Task: estimate the DFT (PBEsol) result for CeFeCoGe2 [I-4m2].
Answer: E_form -0.6 eV per atom

Task: estimate the DFT (PBE) result for GeGa2S4 [I-4m2, tetragonal] (remark: doubtful: it includes the strain energy of another functional's geometry).
Answer: E_form -0.3 eV per atom

Task: estimate the DFT (PBE) result for ZrGeO4 (zirconium germanate) [Cmmm, orthorhombic].
Answer: B_0 194 GPa
In experiments on ZrGeO4 (I41/a), the bulk modulus is 238 GPa (high-pressure angle-dispersive powder X-ray diffraction).

Q: What does HSE06@PBE give for WSSe [R3m, rhombohedral] (at 3 GPa)?
A: The calculated smallest direct gap is 2.400 eV.
Experiment gives WSSe (alloy, P63/mmc) an optical gap of 1.77 eV (1 layer, micro-photoluminescence peak).

Q: What does r2SCAN meta-GGA give for Cd2YNbO6 [Fm-3m, cubic]?
A: The E_form is -2.1 eV per atom.

Task: estimate the DFT (PBE) result for Mg3Al2N4 [C2/c] (+1.5% uniaxial strain along [001]).
Answer: strain energy 0.886 meV/atom and uniaxial tensile stress (negative in compression) 2.035 GPa

Task: estimate the rev-vdW-DF2 result for Sn2SiC [P-6m2, hexagonal].
Answer: E_form 1.8 eV per atom

Task: estimate the DFT (PBE) result for MoWO6 [P4mm].
Answer: cell parameter a 5.331 Å, cell parameter along the c axis 4.065 Å, crystal density 5.401 g/cm3, mean nearest-neighbor separation 1.821 Å, smallest first-neighbour distance of oxygen 1.714 Å and distance from O to its farthest first-shell neighbor 1.913 Å

Task: estimate the MS2 result for AlB2N3 [Cm, monoclinic] (-2.4% biaxial strain parallel to (001)).
Answer: reciprocal of the direction-averaged inverse hole effective mass 1.095 mₑ

Task: estimate the PBE+U result for Ba3MnGaO6 [R-3c, rhombohedral].
Answer: max. atomic spin moment m_s 4.210 Bohr magnetons

Task: estimate the DFT (PBE) result for a freestanding sheet of TiSeTe.
Answer: conduction band minimum below the vacuum level 5.3 eV

Q: What does DFT (PBE) give for TaNbC2 [R-3m, rhombohedral]?
A: The mean atomic volume is 11 Å³ per atom.

Task: estimate the rVV10 result for SnGeTe4 [P-3m1, trigonal] (remark: doubtful).
Answer: DOS within ~0.2 eV of E_F 0.774 states/eV per atom

Q: What does DFT (PBEsol) give for Pb3Cd2Se5 [C2/m]?
A: The mean atomic volume is 26 Å³ per atom.

Q: What does DFT (PBEsol) give for antiperovskite Mn3GaC (at the lattice parameters of Mn3AlC)?
A: The DOS within ~0.2 eV of E_F is 0.725 states/eV per atom, the spin polarization around the Fermi energy is -38.04 % and the max. atomic spin moment m_s is 1.332 Bohr magnetons.
In the lab, unstrained Mn3GaC (Pm-3m) shows an ordered moment of 1.54 μB (powder, for Mn, 150 K, neutron diffraction).

Q: What does DFT (PBEsol) give for Ti2CO2 [I-4m2] (at 9 GPa) (remark: doubtful)?
A: The static k value is 27.

Task: estimate the MACE-MPA-0 (machine-learned potential) result for NbTaCSi [R3m, rhombohedral].
Answer: E_form -0.5 eV per atom

Q: What does DFT (PBE) give for MgGeN2 (magnesium germanium nitride) [R-3m, rhombohedral] (-1% biaxial strain parallel to (0001))?
A: The relative permittivity ε_r (electronic contribution, averaged over directions) is 5.995, the direction-averaged n(0) is 2.449 and the n_e − n_o is -0.176.

Q: What does DFT-LDA give for RbO [F-43m]?
A: The mean atomic volume is 27 Å³ per atom.

Task: estimate the DFT (PBEsol) result for Cu2Sc2S3Se [C2] (on the lattice of Cu2Ga2S3Se).
Answer: mean nearest-neighbor separation 2.269 Å and mean distance between the scandium site and the 4 closest atoms 2.414 Å

Task: estimate the SevenNet-l3i5 (machine-learned potential) result for Pb2CGe [Cm, monoclinic].
Answer: lowest zone-centre optic mode frequency (negative when imaginary) 33.06 cm⁻¹

Task: estimate the r2SCAN meta-GGA result for Pt4Au3Ag2Sn3 [P-3m1] (at 9 GPa).
Answer: mean atomic volume 17 Å³ per atom

Q: What does vdW-DF-cx give for Sr2CaWO6 [Fm-3m] (at 6 GPa)?
A: The mean atomic volume is 13 Å³ per atom.
In experiments on Sr2CaWO6 (P21/c) at ambient pressure, the volume is 13.84 Å³/atom (293 K, diffraction).

Task: estimate the TPSS result for GaIn2P2As [P3m1] (remark: doubtful: it includes the strain energy of another functional's geometry).
Answer: E_form -0.2 eV per atom